Simulation summary

## Sr2TlInCl6 (space group R3)
r2SCAN meta-GGA results
volume per atom: 33.8 Å3/atom

## AlCoBa₂ (space group R3m)
HSE06 hybrid DFT results
volume per atom: 35.9 Å3/atom

## CdBr₂ (space group P3m1)
rVV10 results
volume per atom: 29.4 Å3/atom

## KLiNb2O6 (space group R3)
HISS results
volume per atom: 12.4 Å3/atom

## MoV2B6 (space group P6/mmm)
PET-OMAD-S (machine-learned potential) results
volume per atom: 8.0 Å3/atom

## CdS (space group R3m)
r2SCAN+D3(BJ)-ATM results
volume per atom: 25.1 Å3/atom
measured: CdS (F-43m): volume 24.81 Å³/atom (diffraction)

## ordered Cd₀.₆Hg₀.₄S₀.₈Te₀.₂ (space group Imm2), -1.5% isotropic strain within the (100) plane
Stillinger-Weber (force field) results
volume per atom: 26.0 Å3/atom

## Ti3Zn2Ga (space group P4/mmm), +0.75% biaxial strain in the (001) plane
HISS results
volume per atom: 15.4 Å3/atom

## Ni₃MnS₄ (space group P-43m), -2.25% isotropic strain within the (110) plane
DFT (PBEsol) results
volume per atom: 15.9 Å3/atom

## Hf3C2 (space group R-3m)
TM results
volume per atom: 14.6 Å3/atom

## CdZn₂BeSeTe₃ (space group Pm), pressurized to 8 GPa
HSE12 results
volume per atom: 24.0 Å3/atom

## cubic V₃Si, under uniaxial strain of -0.8% in the [111] direction
HSE06 hybrid DFT results
volume per atom: 12.7 Å3/atom
measured: unstrained V3Si (Pm-3n): volume 13.15 Å³/atom (diffraction)

## ordered Si₀.₅Ge₀.₁₂₅Sn₀.₃₇₅ (space group Cmm2), +3% isotropic strain within the (001) plane
r2SCAN meta-GGA results
volume per atom: 26.4 Å3/atom

## ZrGa₂ZnN₄ (space group I-4)
SevenNet-0+D3(BJ) (machine-learned potential) results
volume per atom: 12.7 Å3/atom

## Pb3MgSeTe3 (space group Amm2)
DFT (PBEsol) results
volume per atom: 30.7 Å3/atom

## Pb₃Cd₂S₂Te₃ (space group R3m)
r2SCAN+rVV10 results
volume per atom: 35.9 Å3/atom

## ordered RbAuSe₀.₅S₀.₅ (space group Amm2)
r2SCAN+D3(BJ) results
volume per atom: 30.2 Å3/atom

## AlWTi₂ (space group P4/mmm)
PET-OMat-S (machine-learned potential) results
volume per atom: 16.3 Å3/atom

## CuCrTe₄ (space group P2/m)
MACE-MPA-0 (machine-learned potential) results
volume per atom: 26.7 Å3/atom

## ordered ZnS₀.₅Te₀.₅ (space group P3m1), under uniaxial strain of +3% in the [0001] direction
DFT-LDA results
volume per atom: 23.6 Å3/atom

## ordered InP₀.₈As₀.₂ (space group R3m)
GFN1-xTB (tight binding) results
volume per atom: 26.9 Å3/atom

## ZrSe (space group P4/nmm)
PET-OMAD-S (machine-learned potential) results
volume per atom: 19.7 Å3/atom

## Co₅Ta (space group Cmmm)
DFT (PBEsol) results
volume per atom: 11.3 Å3/atom

## VTi₃C₂N₂ (space group P4mm)
PET-OMAD-S (machine-learned potential) results
volume per atom: 9.3 Å3/atom